Calculated properties

wurtzite magnesium sulphide in #186
functional: GGA-PBE
calculated lowest direct band-gap energy E_dir: 3.391 eV

Hf3ZrO8 in P1, +1% biaxial strain in the (001) plane
functional: PBE0@PBE
calculated lowest direct band-gap energy E_dir: 7.071 eV

MgZnO2 in Ima2, +2.25% uniaxial strain along [010]
functional: mBJ
calculated lowest direct band-gap energy E_dir: 3.576 eV
lab value: MgZnO2 (alloy, P63mc): band gap 4.5 eV (film)

MgZnBr4 in P2/m
functional: HSE06@PBE
calculated lowest direct band-gap energy E_dir: 4.447 eV

BaSrMg4P4 in P-3m1
functional: HSE06@PBE
calculated lowest direct band-gap energy E_dir: 2.405 eV

rhombohedral HfO6Pb2Sn in #160, uniaxial strain ∥ [11-20]: -4.5%, transverse dimensions constant
functional: HSE06@PBE
calculated lowest direct band-gap energy E_dir: 3.966 eV

Pt3TeS2Se3, sheet, +1% biaxial strain in its plane
functional: GFN1-xTB (tight binding)
calculated lowest direct band-gap energy E_dir: 1.166 eV

tetragonal lithium indium oxide (LiInO2) in #141, under biaxial strain of -1.2% in the (001) plane
functional: GGA-PBEsol
calculated lowest direct band-gap energy E_dir: 2.554 eV

rhombohedral C5GeSi5Sn in #146, under biaxial strain of +1% in the (0001) plane
functional: HSE06@PBE
calculated lowest direct band-gap energy E_dir: 2.869 eV

rhombohedral Pb5SSe2Te2 in #160, under biaxial strain of +1.2% in the (0001) plane
functional: GGA-PBEsol
calculated lowest direct band-gap energy E_dir: 0.404 eV

TiGeO4 in Pnc2
functional: GGA-PBE
calculated lowest direct band-gap energy E_dir: 2.614 eV

rhombohedral Ga2InO6Sc in #146, under biaxial strain of -1% in the (0001) plane
functional: HSE
calculated lowest direct band-gap energy E_dir: 4.690 eV

CsTlPb2F6 in R3, +1% biaxial strain in the (0001) plane
functional: PBE0@PBE
calculated lowest direct band-gap energy E_dir: 5.943 eV

trigonal C2SiTi in #156, pressure: 9 GPa
functional: r2SCANh
calculated lowest direct band-gap energy E_dir: 2.237 eV

half-Heusler ZrCoSb in F-43m
functional: GGA-PBEsol
calculated lowest direct band-gap energy E_dir: 1.734 eV

orthorhombic BaO6PbSn2 in #38
functional: HSE06@PBE
calculated lowest direct band-gap energy E_dir: 2.886 eV

K2Na2OI2 in I4/mmm, at 2 GPa
functional: HSE06@PBE
calculated lowest direct band-gap energy E_dir: 3.099 eV

monoclinic GeHf2O8Zr in #8, keeping the Hf2TiGeO8 lattice
functional: DFT-LDA
calculated lowest direct band-gap energy E_dir: 4.120 eV

monoclinic AgCu7O4 in #10
functional: B3LYP
calculated lowest direct band-gap energy E_dir: 2.263 eV

triclinic GeO8Si2Sn in #1, under biaxial strain of +1.5% in the (001) plane
functional: HSE06@PBE
calculated lowest direct band-gap energy E_dir: 4.888 eV

trigonal Al2GaN4Y in #156, keeping the InGaAl2N4 lattice
functional: WC
calculated lowest direct band-gap energy E_dir: 2.447 eV

WMoS2Se2 in P3m1
functional: HSE06@PBE
calculated lowest direct band-gap energy E_dir: 2.112 eV
lab value: WMoS2Se2 (alloy, P63/mmc): optical gap 1.74 eV (nanostructure, UV-Vis absorbance)

cubic thallous iodide (TlI) in #221, keeping the CsI lattice
functional: GW (G₀W₀@LDA)
calculated lowest direct band-gap energy E_dir: 3.457 eV
lab value: unstrained TlI (Cmcm): band gap 2.8 eV

ferruccite (sodium fluoborate) in #63
functional: HSE06@PBE
calculated lowest direct band-gap energy E_dir: 10.56 eV